trigonal Sc2Ge2Te5 (P3m1), P3m1-ordered, unlike-pair fraction 14% by rev-vdW-DF2 → formation energy -0.68 eV per atom
cubic Ba2LaNbO6 (Fm-3m) by r2SCAN0 → theoretical band gap 5.51 eV
In4Se3S (P3m1) by PBE+D3(BJ) → elastic constant C13 12.99 GPa, elastic constant C33 35.10 GPa, elastic constant C44 10.49 GPa
trigonal Cu2HgSiO4 (P-3m1) by SevenNet-l3i5 (machine-learned potential) → elastic constant C44 6.34 GPa
rhombohedral ZnSiN2 (zinc silicon nitride) (R-3m), applied [0001]–[11-20] shear of +1.8% by PBEsol → mean electron effective mass 0.40 electron masses
cubic aluminium fluoride, [001] axis strained uniaxially by -1.5% by PBEsol → density 3.004 g/cm³, mean distance to the nearest neighbour 1.792 Å, shortest distance from F to its first shell of neighbours 1.777 Å, longest distance from F to its first shell of neighbours 1.807 Å, mean transverse strain 0.173 % [measured: unstrained AlF3 (R-3c): density = 3.07 g/cm³ (288 to 298 K)]
monoclinic Ag3Cr2NiO6 (C2/m) by PBE+U → lattice constant a 5.282 Å, lattice constant b 9.138 Å, lattice constant c 6.403 Å, β of the conventional cell 105.9 °
rhombohedral Rh2S3 (rhodium sesquisulfide) (R-3c), at p = 1.5 GPa by MACE-MPA-0 (machine-learned potential) → lowest optical phonon at the zone centre (negative if imaginary) 94.91 cm⁻¹
theta-Al2O3 (C2/m) by PET-OMAD-S (machine-learned potential) → lowest optical phonon at the zone centre (negative if imaginary) 192.1 cm⁻¹
tetragonal Ru2PtNi (P4/mmm) by SevenNet-l3i5 (machine-learned potential) → formation energy 0.11 eV per atom
orthorhombic MnZnO2 (Pmc21) by optB88-vdW → net magnetic moment 1.25 μB per atom
trigonal WReS2Te2 (P3m1) by LAK → density of states within about 0.2 eV of the Fermi level 0.415 states/eV per atom
vacancy-ordered double perovskite Rb2SnBr6 (Fm-3m), -0.75% biaxial strain in the (001) plane by PBEsol → volume 33.1 Å³ per atom
rhombohedral GaAlN2 (R3m) by PET-OMAD-S (machine-learned potential) → elastic constant C44 92.81 GPa, Poisson's ratio (Hill average) 0.260, Vickers hardness (empirical estimate) 16.20 GPa, longitudinal speed of sound in a polycrystal 8.363 km/s, transverse speed of sound in a polycrystal 4.761 km/s, elastic Debye temperature 709.8 K
zincblende aluminium phosphide, biaxially strained by +2% in the (111) plane by vdW-DF2 → energy relative to the unstrained cell 9.126 meV/atom, mean in-plane stress, positive in tension 3.209 GPa
monoclinic Si3CO8 (C2) by PBE → hole mass (harmonic mean over directions) 2.232 m_e
trigonal Ga2AlN2P (P3m1) by WC (remark: doubtful: it includes the strain energy of another functional's geometry) → formation energy -0.64 eV per atom
BiSbS3, 2D slab by PET-MAD-S 1.6+D3(BJ) (machine-learned potential) → lowest optical phonon at the zone centre (negative if imaginary) 42.17 cm⁻¹
tetragonal LiHg2Al2 (P4/nmm) by PET-OMAD-S (machine-learned potential) (remark: without LO-TO splitting) → highest zone-center phonon frequency 338 cm⁻¹
orthorhombic GaAl2N3 (Immm) by LDA → hole mass (harmonic mean over directions) 0.685 m_e
monoclinic W4S3Te5 (Pm), [010] axis strained uniaxially by +1% by r2SCAN+D3(BJ) → volume 24.0 Å³ per atom
ZrMoS4, 2D slab by PBEsol → density of states within about 0.2 eV of the Fermi level 0.604 states/eV per atom
VWN2 (Pmm2) by PBEsol → formation energy -0.91 eV per atom
MnFe2Co2 (Fmmm) by PBEsol → density of states within about 0.2 eV of the Fermi level 1.399 states/eV per atom, spin polarisation near the Fermi level -16.77 %, largest spin moment on one atom 2.340 μB
monoclinic Mg5Zn2O7 (C2/m) by r2SCAN → volume 9.4 Å³ per atom
orthorhombic PtPdSi2 (Pmn21) by r2SCAN → density of states within about 0.2 eV of the Fermi level 0.215 states/eV per atom
rhombohedral SnP3 (tin triphosphide) (R-3m) by PET-MAD-S 1.6 (machine-learned potential) (remark: without LO-TO splitting) → highest zone-center phonon frequency 388 cm⁻¹
trigonal CdZnSe2 (P3m1) by PET-MAD-S 1.6 (machine-learned potential) → formation energy -0.79 eV per atom
alpha-cristobalite germania (P41212) by LDA → volume 12.9 Å³ per atom [measured: GeO2 (P42/mnm): volume = 9.26 Å³/atom (diffraction)]
rhombohedral Zr3CN (R-3), biaxially strained by -1% in the (0001) plane by PW91 → theoretical band gap 0.00 eV
HfSi2O6 (C222) by PET-MAD-S 1.6+D3(BJ) (machine-learned potential) (remark: without LO-TO splitting) → highest zone-center phonon frequency 1143 cm⁻¹
Zn6SeTe5 (P-3m1) by PET-MAD-S 1.6 (machine-learned potential) → lowest optical phonon at the zone centre (negative if imaginary) -71.13 cm⁻¹